First-principles data

We ran PBE+D3(BJ) on a sheet of monoclinic indium monoselenide (3-layer slab) and found that its energy of cleavage is 0.54 J/m².

We ran EAM (force field) on the (001) surface plane of TaMo2 (#63) (4.5 Å slab) and found that its surface formation energy is 2.16 J/m².

We ran PBE on a Ga_Ge center (site 1 of 6) in Ge6Si (#2) (1/24 substitution) and found that its substitutional energy is 0.20 eV.

We ran PBE on ruthenium (#63) and found that its lattice constant a is 2.720 angstrom, its cell length b is 4.713 angstrom, its c is 4.293 angstrom, its ρ is 12.20 g/cc, its mean nearest-neighbour distance is 2.658 angstrom and its average distance from Ru to its 12 nearest neighbors is 2.690 angstrom. In experiments on Ru (phase not stated), the density is 12.45 g/cm³ (one of several solid forms).

We ran PBE on a neutral Cd vacancy in CdMgS2 (P3m1) (36-atom cell, from the pure elements) and found that its ΔEf is 4.21 eV.

We ran PBEsol on the (001) surface plane of KSbS2 (#15) (5.8 Å slab) and found that its calculated Eg is 1.28 eV. As measured, bulk KSbS2 (C2/c) has a band gap of 1.67 eV (polycrystal, 300 K, database entry flagged as not calculated).

We ran r2SCAN on a neutral Vac_Na center in NaAlSi (#129) (24-site supercell, all Δμ = 0 relative to the elemental phases) and found that its ΔEf is 1.20 eV.

When ordered Hf0.5Zr0.5S2 (#10) is calculated with PBE+D3(BJ), the V/N is 21.7 Å3/atom.

We ran PBEsol on Ru2NiCu (#166) and found that its density of states within about 0.2 eV of the Fermi energy is 1.233 states/eV per atom and its ⟨vF⟩ is 3.259 10⁵ m/s.

We ran PBEsol on a Zr_Hf center (next to 2 C and 4 N) in TiHf2C2N (#107) (1/10 substitution) and found that its lattice constant a is 3.172 angstrom, its c is 13.50 angstrom, its average distance from the dopant site to its 6 nearest neighbors is 2.267 angstrom and its relative change in volume per atom is 0.266 %.

We ran rev-vdW-DF2 on a sheet of AgPb4O4Cl (#85) (1L) and found that its heat of formation is -1.02 eV per atom.

We ran PBE on the (001) surface plane of ordered W0.5Mo0.5 (#11) (20.7 Å slab) and found that its mean nearest-neighbour distance is 2.678 angstrom, its slab thickness d between the centres of the outermost atoms is 19.08 angstrom and its minimum atomic pair distance r_min is 2.551 angstrom.

We ran PET-OMat-S (machine-learned potential) on Hf2TiCN2 (#44) and found that its lowest zone-centre optic mode frequency (negative when imaginary) is 135.0 cm⁻¹.

When ordered In0.5Ga0.5ScO3 (#8) is calculated with PBEsol, the heat of formation is -2.66 eV per atom.

We ran PBE+D3(BJ) on a sheet of InAlTe3 (#8) (2-layer slab) and found that its energy of cleavage is 0.35 J/m².

When the (11-20) surface plane of hcp zirconium (9.7 Å slab) is calculated with PBEsol, the work function φ is 3.18 eV. Experimentally, Zr (P63/mmc) has a work function of 4.05 eV (photoelectric measurement).

We ran PET-MAD-S 1.6 (machine-learned potential) on the (110) surface of Sc4AlN5 (I4/mmm) (4.5 Å film) and found that its surface formation energy is 1.31 J/m².

We ran r2SCAN on a sheet of Sb8Te7S5 (remark: doubtful) and found that its ionization potential (IP) is 5.25 eV.

When ordered Sc0.75Ga0.25N (#12) is calculated with SevenNet-0 (machine-learned potential), the V/N is 11.1 Å3/atom.

We ran PBEsol on Au2In3Sn (R3m) and found that its lattice constant a is 4.648 angstrom and its c is 22.77 angstrom.

We ran r2SCAN on the (001) surface plane of MnAu2 (#139) (8.7 Å slab) and found that its calculated Eg is 0.00 eV.

We ran PBE on the (100) surface plane of VMoPt4 (#12) (16.8 Å slab) and found that its density of states within about 0.2 eV of the Fermi energy is 0.947 states/eV per atom.

We ran PBE on the (100) surface plane of IrCoNiSi6 (#107) (5.8 Å slab) and found that its mean nearest-neighbour distance is 2.315 angstrom, its slab thickness d between the centres of the outermost atoms is 3.995 angstrom and its minimum atomic pair distance r_min is 2.267 angstrom.

We ran PBE on the (110) surface of ZnSnSb2 (I-42d) (4.4 Å film) and found that its calculated minimum direct band gap is 0.855 eV. When bulk ZnSnSb2 (chalcopyrite, I-42d) is measured, the band gap is 0.4 eV (298 K).